DFT results

Compound	Symmetry	System	lab value	Functional	Remark	Result
MnB4	Immm	spins alternating (110) planes	-	GGA-PBE	-	total magnetic moment per atom 0.0 Bohr magnetons per atom
PdNi intermetallic	Pmmn	spins alternating (110) planes	-	r²SCAN	doubtful: it includes the strain energy of another functional's geometry	E − E(FM start) 90.92 meV per Ni atom
CdSe (cadmium selenide)	P3$_1$21	-	CdSe (P63mc): volume 28.05 Å³/atom (diffraction)	DFT-LDA	-	mean atomic volume 24 A^3/atom
SnSi$_4$CGe$_4$	R3m	at 3 GPa	-	GFN1-xTB (tight binding)	-	near-Fermi-level density of states (DOS, window half-width ≈ 0.2 eV) 0.118 states/eV per atom
InBPSb	R3m	at 1.5 GPa	-	MACE-MPA-0 (machine-learned potential)	without LO-TO splitting	ω$_{max}$(Γ) 538 cm^-1
ordered SrHf$_{0.5}$Zr$_{0.5}$O$_3$	Fm$\bar{3}$m	-	-	GGA-PBE	doubtful: it includes the strain energy of another functional's geometry	E$_f$ -3.5 eV per atom
ordered Mg$_{0.5}$Zn$_{0.5}$HfO$_3$	R3	-	-	SevenNet-l3i5 (machine-learned potential)	-	incompressibility 142 GPa
hexagonal Li3Sb	P63/mmc	-	band gap 1.0 eV (α, Na3As type, thermal gap, approximate)	PBE0@PBE	-	calculated E$_{gap}$ 1.5 eV
ordered Ge$_{0.75}$Sn$_{0.25}$O$_2$	C2/m	-	-	SevenNet-l3i5+D3(BJ) (machine-learned potential)	-	E$_f$ -1.7 eV per atom
barium lead tin oxide (Ba$_2$PbSnO$_6$)	P4/mmm	-	-	GGA-PBEsol	-	lattice parameter along the a axis 4.204 Å; lattice constant c 8.418 Å; crystallographic density D$_x$ 7.777 g cm⁻³; average nearest-neighbor distance 2.249 Å
sodium arsenide (NaAs)	P4/mmm	-	-	SCAN	-	mean atomic volume 20 A^3/atom
BiScSeTe$_2$	-	two-dimensional structure	-	GGA-PBE	doubtful: the k-points may have missed a band edge, or a crossing of bands	VBM depth below vacuum 5.4 eV
ordered HfGe$_{0.5}$Si$_{0.5}$O$_4$	I$\bar{4}$	-	-	SevenNet-0 (machine-learned potential)	-	elastic constant C$_{44}$ 75.41 GPa; ν (Hill average) 0.323; aggregate compressional wave velocity V$_P$ 6.613 km/s; polycrystalline shear wave velocity 3.385 km/s; Debye temperature from elastic constants 520.7 K
ordered In$_{0.25}$Ga$_{0.25}$Al$_{0.5}$N	P3m1	+3% uniaxial strain along [0001], other dimensions held	-	GGA-PBE	-	average nearest-neighbor distance 1.968 Å; shortest Ga nearest-neighbour distance 2.003 Å; longest center-to-vertex distance in the Ga coordination polyhedron 2.012 Å
lanthanum iron aluminum oxide (La$_2$FeAlO$_6$)	R$\bar{3}$	-	-	GGA-PBEsol	doubtful: the run may have ended in a false, metastable or unconverged electronic or spin state	lattice parameter along the a axis 5.365 Å; lattice constant c 12.99 Å; crystallographic density D$_x$ 7.022 g cm⁻³; average nearest-neighbor distance 2.007 Å; shortest O nearest-neighbour distance 1.889 Å; longest center-to-vertex distance in the O coordination polyhedron 1.916 Å
Pd3Ge2	P-6m2	-	-	GGA-PBEsol	-	mean atomic volume 16 A^3/atom